First-principles data

At the LDA level, ReNbS$_{2}$Se$_{2}$ (P$\bar{6}$m2) (remark: doubtful: it includes the strain energy of another functional's geometry) shows a formation energy per atom of -0.6 eV atom⁻¹. According to r2SCAN, SnSi$_{3}$ (P3m1) (uniaxial [1$\bar{1}$00] strain of +3.6%, laterally clamped) (remark: without LO-TO splitting) has a top zone-centre optical mode of 455 cm^-1. According to rev-vdW-DF2, CdCl2-type nickel chloride (+2% isotropic strain within the (0001) plane) has a strain perpendicular to the (0001) plane of -1.344 %. According to LDA (VWN), LaGdO$_{3}$ (lanthanum gadolinium oxide) (P3m1) has a net spin moment of 1.4 μB/atom. According to PBE+D3(BJ), cubic SrF2 (Fm-3m) (-0.8% biaxial strain in the (110) plane) has a strain energy of 0.829 meV/atom and a mean in-plane stress σ$_{∥}$ (positive = tensile) of -1.024 GPa. At the PW91 level, MnCsP (P4/nmm) (magnetic ordering: ferromagnetic) shows a mean density of states in a window of roughly ±0.4 eV centred on E$_{F}$ of 0.821 states/eV per atom, a spin polarization P close to the Fermi level of -46.37 % and a maximum local spin moment of 1.617 μ_B. As measured, MnCsP (P4/nmm) has an ordered moment of 3.55 μB (for Mn, at 5 K, by neutron diffraction, on a powder). At the optB88-vdW level, MoSSe (P$\bar{6}$m2) shows a cell volume per atom of 20 Å³/atom. According to r2SCAN, ZnMgO$_{2}$ (R3m) (+2.4% isotropic strain within the (0001) plane) has a unit cell dimension a of 3.305 Å, a lattice parameter c of 15.44 Å, a D$_{calc}$ of 4.150 g/cm^3, an average nearest-neighbour interatomic distance of 1.979 Å, a smallest first-neighbour distance of zinc of 1.977 Å and a longest Zn–X distance (X = first-shell neighbor) of 2.006 Å. At the PBE level, Al$_{2}$TaZr (Pmm2) (with the lattice vectors of ZrTaSi$_{2}$) shows an average nearest-neighbour interatomic distance of 2.668 Å and an average Al-site bond length (12 nearest neighbors) of 2.916 Å. According to RPBE, PdNi7Si8 (Cm) (-1% biaxial strain in the (001) plane) has a mean density of states in a window of roughly ±0.4 eV centred on E$_{F}$ of 0.286 states/eV per atom. According to PET-OMat-S (machine-learned potential), MgGdIr4 (F-43m) has a minimum optical phonon frequency ω$_{min}$ at the Γ point (imaginary modes negative) of 27.96 cm^-1. According to optB86b-vdW, Ga$_{2}$TeSe (R3m) has an electron band mass of 0.10 m_0. At the PET-OMat-S (machine-learned potential) level, CoMoSi (F$\bar{4}$3m) (-2% isotropic strain within the (001) plane) shows a strain energy of 10.01 meV/atom and a mean in-plane stress σ$_{∥}$ (positive = tensile) of -5.762 GPa. According to PBE, SnSi$_{2}$ (I4/mmm) has a formation energy per atom of 0.4 eV atom⁻¹. At the revPBE level, AlSbO$_{4}$ (aluminum antimonate) (P$\bar{4}$2$_{1}$m) shows a calculated minimum direct band gap of 2.485 eV. According to r2SCAN+SOC, Mo$_{2}$WNbS$_{8}$ (Imm2) (under biaxial strain of +1% in the (010) plane, other dimensions fixed) has a mean density of states in a window of roughly ±0.4 eV centred on E$_{F}$ of 0.206 states/eV per atom. According to GFN1-xTB (tight binding), Al2PAs (R3m) (remark: without LO-TO splitting) has a top zone-centre optical mode of 420 cm^-1. At the GFN1-xTB (tight binding) level, HfV4N5 (Immm) shows a minimum optical phonon frequency ω$_{min}$ at the Γ point (imaginary modes negative) of 65.29 cm^-1. At the LDA level, GeSi$_{7}$ (Pm) shows a VRH shear modulus G of 64.21 GPa and an E$_{Hill}$ of 156.9 GPa. According to Stillinger-Weber (force field), a 2D form of MoSeTe (under an in-plane biaxial strain of -2.4%) (remark: without LO-TO splitting) has a top zone-centre optical mode of 378 cm^-1. At the LDA level, GeY2Sb2Te7 (P3m1) (on the lattice of GeBi2Sb2Te7) shows an electron band mass of 0.36 m_0. At the PBE level, CuCs$_{2}$AsCl$_{6}$ (Fm$\bar{3}$m) shows a calculated energy band gap of 0.5 eV. At the HSE03 level, GaInS$_{2}$ (P$\bar{6}$m2) (with the lattice vectors of InGaSe$_{2}$) shows a calculated minimum direct band gap of 1.210 eV. According to PBEsol+U, VTaO$_{5}$ (P2/m) (+3% isotropic strain within the (001) plane) has a calculated minimum direct band gap of 1.354 eV. According to PBEsol, Ga4Al4P7As (P3m1) (+1% uniaxial strain along [0001], other dimensions held) has an electron band mass of 0.31 m_0. At the r2SCAN level, Ru$_{5}$Mo (Cm) shows a mean density of states in a window of roughly ±0.2 eV centred on E$_{F}$ of 0.837 states/eV per atom. According to LAK, AlScCdTe$_{4}$ (I$\bar{4}$) (remark: doubtful: it includes the strain energy of another functional's geometry) has a formation energy per atom of -0.7 eV atom⁻¹. According to PBE, Nb$_{2}$Mo$_{2}$ZrN$_{5}$ (Imm2) has a formation energy per atom of -0.8 eV atom⁻¹. At the r2SCAN+rVV10 level, PbZnSe2 (Cm) shows an electron band mass of 0.18 m_0. According to optB86b-vdW, Mn$_{5}$Si$_{3}$ (P6$_{3}$/mcm) (with the lattice vectors of Nb$_{5}$Si$_{3}$) has a spin polarization P close to the Fermi level of -28.79 % and a maximum local spin moment of 3.152 μ_B. At the SevenNet-l3i5 (machine-learned potential) level, Co$_{6}$WTa (P$\bar{6}$m2) shows a minimum optical phonon frequency ω$_{min}$ at the Γ point (imaginary modes negative) of 72.85 cm^-1. According to PBE, a 2D form of PtTe$_{2}$ (platinum ditelluride) has an EA of 4.0 eV.